With r2SCAN, we obtain for LuAgZnS3 in R3m a density ρ of 5.51 g/cm³, a formation energy ΔE_cp relative to the most competing phases of 20 meV atom⁻¹ and a cohesive energy per atom of 4.24 eV per atom.
With r2SCAN, we obtain for PaPrB4C4 in P4/m, No. 83 a volume of 11 Å3/atom.
Calculations on CoLiK2H6 in P-3m1, No. 164 with HSE06 yield a theoretical energy band gap of 4.5 eV.
Calculations on K2Ge2O3 in R-3m with HSE06 yield a total magnetic moment per atom of 0.0 μ_B/atom.
With r²SCAN+D4, we obtain for YBi2O3Cl3 in P21/m a density ρ of 6.62 g/cm³ and a formation energy ΔE_cp relative to the most competing phases of 7 meV atom⁻¹.
With r²SCAN+rVV10, we obtain for In2O2IBr in Pmm2, No. 25 a density ρ of 5.71 g/cm³, a formation energy ΔE_cp relative to the most competing phases of 22 meV atom⁻¹ and a cohesive energy per atom of 3.72 eV per atom.
With r2SCAN, we obtain for silver chromium disulfide (AgCrS2) in R3m, No. 160 a density ρ of 5.08 g/cm³, a formation energy ΔE_cp relative to the most competing phases of 13 meV atom⁻¹ and a cohesive energy per atom of 3.80 eV per atom.
Calculations on Pd2RaAs2 in P4/mmm, No. 123 with PBEsol with the coupling to phonons yield a γ of 4.44 mJ/(mol K²).
Calculations on YbNiGeF in P4/nmm with r2SCAN yield a density ρ of 8.70 g/cm³ and a formation energy ΔE_cp relative to the most competing phases of 33 meV atom⁻¹.
Calculations on Pb2GeS4 in C2/c, No. 15 with r2SCAN yield a total magnetic moment per atom of 0.0 μ_B/atom.
With r²SCAN+rVV10, we obtain for cubic cesium tin bromide in Pm-3m, No. 221 a Debye-averaged speed of sound of 1.69 km s⁻¹, a maximum sound velocity over all directions of 3.63 km s⁻¹, a slowest speed of sound in any crystal direction of 1.17 km s⁻¹, a polycrystalline specific acoustic impedance ρv_L of 12.7 MRayl and a minimum lattice thermal conductivity at 300 K (Cahill model) of 0.30 W/mK.
With r2SCAN, we obtain for LiNbO3-type magnesium titanate a total magnetic moment per atom of 0.0 μ_B/atom.
Calculations on Ga2NiMg6 in P-62m, No. 189 with PBE yield an ω_p,min over all directions of 5.05 eV, an ω_p (maximum over directions) of 5.57 eV, a Fermi velocity (RMS average) of 7.16 10⁵ m/s, a resistivity–mean free path product of 13.9 10⁻¹⁶ Ω m², a ρ × λ (best axis) of 13.3 10⁻¹⁶ Ω m² and a product of bulk resistivity and mean free path along the least favourable axis of 14.3 10⁻¹⁶ Ω m².
Calculations on Rh2SrSi2 in I4/mmm, No. 139 with phonons alone in r²SCAN, at 300 K yield an electron MFP at 300 K from r²SCAN of 13.1 nm.
With r²SCAN+rVV10, from the optical spectrum, we obtain for Li3TlN in P3m1 a Drude plasma energy ħω_p of 4.04 eV.
With r2SCAN, we obtain for BiCuCa in P63/mmc, No. 194 a density ρ of 6.97 g/cm³, a cohesive energy per atom of 3.33 eV per atom and a N(E_F) of 0.027 per eV per atom.
Calculations on CBBF (CsBe2(BO3)F2) in R32, No. 155 with r²SCAN+rVV10 yield an E_f of -3.1 eV per atom.
Calculations on H5O2F in P21212, No. 18 with r2SCAN yield a theoretical energy band gap of 6.8 eV.
With r²SCAN+rVV10 with independent particles and HSE06's gap, we obtain for calcium azide (Ca(N3)2) in Fddd, No. 70 an IPA optical dielectric constant of 3.77, a constringence of 24.4, a difference in optical absorption threshold between polarizations of 0.10 eV and an absorption coefficient at 589 nm of 0.00 per μm.
Calculations on CoThP in P-6m2, No. 187 with r2SCAN yield an E_f of -1.1 eV per atom.
With r²SCAN+rVV10, we obtain for LiBF4 in Cc (remark: without LO-TO splitting) a maximum zone-center phonon frequency (no LO-TO splitting) of 1148 cm-1.
With r²SCAN+rVV10 with independent particles and HSE06's gap, we obtain for SbPTe3 in R3m, No. 160 an IPA optical dielectric constant of 52.24, a difference in optical absorption threshold between polarizations of 0.03 eV and an absorption coefficient at 589 nm of 128.39 per μm.
With r2SCAN, we obtain for platinum monoboride (PtB) in P63/mmc, No. 194 a transparency bandwidth above the lowest plasmon energy of 0.00 eV, a bandwidth of hyperbolic dispersion of 0.00 eV, a lowest of the three principal plasma energies of 7.19 eV and a plasmonic quality factor −ε_1/ε_2 at 633 nm of 0.00.
With PBEsol, we obtain for double perovskite DyBa2SbO6 a volume of 15 Å3/atom. When DyBa2SbO6 (Fm-3m) is measured, the volume is 14.98 Å³/atom (diffraction).